First-principles data

Within r²SCAN+rVV10, wz-GaN with Sc on 25% of all cation sites, added plane by plane to adjacent (0001) layers (mechanically free, Ga36Sc12N48 cell, homogeneous polarity inversion along the layered hexagonal pathway) is found to have a ferroelectric polarization Ps along c, half of the total reversal 2P_s of 124.1 μC cm⁻², an anion switching displacement relative to the cations (mean) of 1.274 angstrom and a path-averaged effective charge of an anion of -2.93 e.
monoclinic (P21/c) ZrO2 with Be on 3.12% of the cation sites and compensating vacancies on 1.56% of the O sites (clamped to the polar phase's (001) plane at 0% biaxial strain, in its own lowest orientation, one quasi-random Zr31BeO63 cell) was studied in r²SCAN+rVV10 (remark: not checked against measurements), where its tr(ε^S)/3 (static, relative) equals 19.6, its static permittivity normal to the film at fixed strain, with its long axis along the film's normal and its twofold axis in the film's plane equals 16.3, its average high-frequency dielectric constant ε∞ equals 4.83, its smallest principal component of the clamped static dielectric tensor equals 16.1, its intermediate principal clamped static permittivity ε^S equals 21.3 and its highest principal static k value at fixed strain equals 21.5.
An In atom (bonded to 5 O; to 4 O without the defect; 3.19 Å from the defect) at an O vacancy (charge 0; the missing O was bonded to 3 In; nearest metals In at 1.4 Å, In at 2.1 Å, In at 2.2 Å, In at 3.2 Å and In at 3.6 Å) in amorphous In-Ga-Zn-O (In:Ga:Zn = 10:1:1) was studied in DFT (r2SCAN) (remark: not checked against measurements; a learned potential made the glass; with the core hole its sign may differ), where its initial-state ΔBE(In 1s) vs. the In mean in the defect-free film equals -0.23 eV and its ΔEB(In 1s, initial state) with respect to the same site in the defect-free cell equals -0.15 eV.
Within rev-vdW-DF2//r²SCAN+rVV10, the reaction Mo(CO)5* + H2 → Mo(CO)4(H2)* + CO on Si(100)-(2×1), with one H on each dimer atom, carrying the product of Mo(CO)6 → Mo(CO)5* + CO (1.18 nm² supercell) (remark: not checked against measurements) is found to have a ΔE, separated reactants → adsorbed products of 1.03 eV, an energy of the separated products relative to the separated reactants of 1.13 eV and a desorption energy of the gaseous by-product of 0.10 eV.
Within r²SCAN + transition-state theory with r²SCAN vibrations, the aluminum self-interstitial in AuAl intermetallic [P2_1/m, No. 11] (unit cell angle β = 92°) (remark: this method missed its lab check on diffusion in compounds; the barrier is too low for transition-state theory; a lower path may exist) is found to have a base-10 logarithm of the b-axis defect diffusivity in cm²/s at 300 °C of -4.4.
Within RPBE on rescaled rev-vdW-DF2 geometries, one carbon atom incorporated on the silicon sublattice in the outermost plane of the silicon-terminated (011) face of PtSi (axes chosen so that b < a < c) (remark: the same calculation in rev-vdW-DF2 missed its lab check on pure metals; metastable, as the impurity lies lower away from the site) is found to have an energy cost of replacing one silicon atom by carbon, relative to gaseous CH4 less 2 H2 and to solid silicon of 4.89 eV and an E_seg (vs. equivalent site 5.1 Å deep, negative when this site is preferred) of -0.13 eV.
A defect pair of the nitrogen vacancy and an indium substitutional on gallium in gallium mononitride (charge +1, atom: Ga with 3 N at 1.92 to 1.93 Å, 2.0 Å from the defect) was studied in r²SCAN ΔSCF (remark: such values missed their lab check, which had only other elements), where its Ga 2p BE shift vs. pristine crystal equals 0.75 eV, its Ga 2p BE shift due to initial-state effects, relative to the perfect lattice equals 1.09 eV and its core-hole screening component of the gallium 2p XPS chemical shift vs. the defect-free crystal equals -0.34 eV.
w-GaN:Y with Y at 8.33% of cation sites (zero external stress, random alloy modelled by one Ga44Y4N48 SQS) was studied in r²SCAN+rVV10, where its mean Bader charge on Ga atoms equals 1.65 e, its mean Bader charge on Y atoms equals 2.00 e and its mean Bader charge on N atoms equals -1.68 e.
An O atom (bonded to 2 In and 2 Ga; 2.85 Å from the defect) at an O vacancy holding one H (charge -1; as H on metal; the missing O was bonded to 3 In and 1 Zn; nearest metals In at 2.2 Å, In at 2.2 Å, Zn at 2.3 Å, In at 2.3 Å and Ga at 3.2 Å) in amorphous In-Ga-Zn oxide (In:Ga:Zn = 4:2:3) was studied in DFT (r2SCAN) (remark: not checked against measurements; a learned potential made the glass; it may ionize in a larger cell; metals trap two of the electrons, and in HSE06 such forms are almost never as stable as charge +1; without the cell's charged background, about 0.2 eV higher per unit of positive charge; with the core hole its sign may differ), where its initial-state ΔBE(O 1s) vs. the O mean in the defect-free film equals -0.20 eV and its ΔEB(O 1s, initial state) with respect to the same site in the defect-free cell equals -0.04 eV.
Interstitial W in rutile TiO2 [P42/mnm] was studied in DFT (r2SCAN) (remark: this charge state isn't settled), where its minimum W–O interatomic distance in charge state +1 equals 2.04 angstrom and its minimum W–O interatomic distance in charge state 0 equals 2.04 angstrom.
polar orthorhombic (space group No. 29) HfO2 co-substituted with Y (3.12% of cation sites) and Sc (3.12% of cation sites) plus compensating O-site vacancies (1.56% of O sites) (zero external stress, random alloy modelled by one Hf30YScO63 SQS) was studied in r²SCAN+rVV10, where its effective coordination number (ECN) of O equals 3.4 and its d_mean(O), bond length equals 2.130 angstrom.
Within RPBE//rev-vdW-DF2, the (11-22) surface of VSi2 [P6222] (outer planes as cut: VSi2/Si/VSi/VSi2 at depths of 0.0/1.2/1.3/1.6 Å) (remark: not checked against measurements) is found to have a work function of 4.31 eV. Experiment gives VSi2 (P6422) a work function of 4.63 eV (photoemission in ultrahigh vacuum).
Within r²SCAN + T-matrix and Boltzmann transport, a carbon substitutional on phosphorus in B3 aluminum monophosphide (defect charge -1, concentration 1e20 cm⁻³, carrier-phonon scattering not included) (remark: this method missed its lab check on dopants that give free carriers; the defect's scattering is probably a little low) is found to have a mean phonon scattering rate at 1 THz due solely to defect-induced IFC changes of 0.018 ns⁻¹, a mean phonon scattering rate at 1.5 THz due solely to defect-induced IFC changes of 0.12 ns⁻¹, a mean phonon scattering rate at 2 THz due solely to defect-induced IFC changes of 0.53 ns⁻¹, a mean phonon scattering rate at 3 THz due solely to defect-induced IFC changes of 5.0 ns⁻¹, a mean phonon scattering rate at 4 THz due solely to defect-induced IFC changes of 28 ns⁻¹ and a mean phonon scattering rate at 6 THz due solely to defect-induced IFC changes of 110 ns⁻¹.
Within HSE06-D3(BJ)//r²SCAN+rVV10, the reaction [C2H5O]* + Hf(NMe2)4 → NMe2* + [C2H5O]Hf(NMe2)3 (Hf(NMe2)4 = tetrakis(dimethylamido)hafnium) at a full inhibitor layer of ethanol (bound by EtOH + OH* → C2H5O* + H2O; 3.4 per nm²), less one molecule per cell, on amorphous MoO3 with 4.1 OH per nm² (a model of molybdenum's native oxide) (1.46 nm² cell) (remark: not checked against measurements; a higher saddle may lie on the way; from a constrained structure, not a true saddle; its electronic state is in doubt; one patch of a glass that a learned potential made) is found to have a transition-state energy relative to the separated reactants of -1.56 eV.
An N atom (in C12H34N4Zr; bonded to H, 2 C and Zr; donating an H bond to O) of reacted Zr(NEtMe)4 (turned into C12H34N4Zr (with H2 from the slab, on O)) on OH-terminated α-cristobalite SiO2(101) bearing 4.9 single Si–OH groups per square nanometer (adsorption density 0.61 nm⁻²) was studied in HSE06 ΔSCF on r²SCAN+rVV10 geometries (remark: not checked against measurements; other products may be lower), where its N 1s binding energy minus that of N bonded to 2 C and Zr in gas-phase Zr(NEtMe)4 equals 2.34 eV.
Ge–Ge scission by HF in aqueous media (germanium modeled as the GeH(GeH3)(OH)–GeH3 cluster) (extra explicit H2O: 3, etchant: 1 mol/L, pathway: direct, no adduct) was studied in PBE0-D3(BJ)/SMD//B3LYP-D4 (remark: this method missed its lab check; the change with temperature is unreliable; ωB97M-V's barriers for Ge and SiGe are far above those from measured etch rates), where its log10(k_Eyring/s⁻¹) per bond at 80 °C with 1 mol/L etchant equals -8.6.
Within DFT (r2SCAN), Lu2Ni12P7 [P-6] (r2SCAN structure) is found to have an average carrier speed at the Fermi level of 2.09 ×10⁵ m/s.
coherently strained Ni on Os(0001) was studied in RPBE (remark: the same calculation in r2SCAN+rVV10 missed its lab check on wetting), where its energy per atom to add ML 1, referenced to strain-free bulk metal (negative if wetting) equals -0.19 eV, its incremental formation energy per atom of layer 2 vs. unstrained bulk metal equals 0.18 eV, its incremental formation energy per atom of layer 3 vs. unstrained bulk metal equals 0.19 eV, its change in surface free energy from the first ML at 0 K, with the metal chemical potential set to the bulk metal equals -0.46 J/m2, its Eb per atom at 1 ML vs. free atoms (positive = bound) equals 4.32 eV and its energy cost per atom of placing the first monolayer in the second layer, with the substrate's top layer above it equals 0.67 eV.
The reaction O-H* + Ru(dmpd)2 → O-Ru(dmpd)* + Hdmpd (Ru(dmpd)2 = bis(2,4-dimethylpentadienyl)ruthenium) on Cu2O(100) with a bridging OH density of 5.6 nm⁻², as a model of the native oxide on Cu (surface cell area 1.43 nm², p = 10 Pa) was studied in transition-state theory on optB88-vdW//r²SCAN+rVV10 (remark: r2SCAN+rVV10 missed its lab check on sticking probabilities; the saddle may be that of another motion), where its log10 of the site-normalised net rate (s⁻¹) at 150 °C, parallel reactions not considered equals -2.0, its log10 of the site-normalised net rate (s⁻¹) at 250 °C, parallel reactions not considered equals -1.8, its log10 of the site-normalised net rate (s⁻¹) at 350 °C, parallel reactions not considered equals -1.6 and its log10 of the site-normalised net rate (s⁻¹) at 450 °C, parallel reactions not considered equals -1.4.
Within B2GP-PLYP-D3(BJ)//ωB97X-D3(BJ), the gas-phase EI fragmentation AlH2(NH3) + e⁻ → [AlH(NH3)]⁺ + H + 2e⁻ (remark: not checked against measurements) is found to have a 0 K thermochemical threshold energy of 8.91 eV.
the gas-phase dissociative ionization e⁻ + CrOBr3 → CrBr3 + O⁺ + 2 e⁻ was studied in B2GP-PLYP-D3(BJ)//ωB97X-D3(BJ) (remark: not checked against measurements; spin-contaminated), where its 0 K thermochemical threshold energy equals 17.70 eV.
SrPtSi (strontium platinum silicide) [P2_13, No. 198] (cell and coordinates from the r²SCAN meta-GGA) was studied in hybrid DFT (HSE06), where its average carrier speed at the Fermi level equals 6.98 ×10⁵ m/s.
An O atom (bonded to 2 In and 2 Zn; 3.78 Å from the defect) at an O vacancy (charge 0; the missing O was bonded to 1 In, 1 Ga and 2 Zn; nearest metals Ga at 1.5 Å, In at 1.9 Å, Zn at 2.2 Å, Zn at 2.5 Å and In at 3.5 Å) in a-InGaZnO4 (cooling rate 270 K/ps) was studied in DFT (r2SCAN) (remark: not checked against measurements; a learned potential made the glass; with the core hole its sign may differ), where its initial-state ΔBE(O 1s) vs. the O mean in the defect-free film equals 0.11 eV and its ΔEB(O 1s, initial state) with respect to the same site in the defect-free cell equals -0.03 eV.
Within transition-state theory on rev-vdW-DF2//r²SCAN+rVV10, benzotriazole adsorbed on amorphous HfO2 surface bearing 6.7 OH groups per nm² (1.19 nm² supercell) (remark: not checked against measurements; one patch of a glass that a learned potential made) is found to have an Arrhenius Ea for molecular desorption at 250 °C of 1.28 eV, a log10 of the rate coefficient for molecular desorption in s⁻¹ at 150 °C of 3.2, a log10 of the rate coefficient for molecular desorption in s⁻¹ at 250 °C of 6.1, a log10 of the rate coefficient for molecular desorption in s⁻¹ at 350 °C of 8.1 and a log10 of the rate coefficient for molecular desorption in s⁻¹ at 450 °C of 9.5.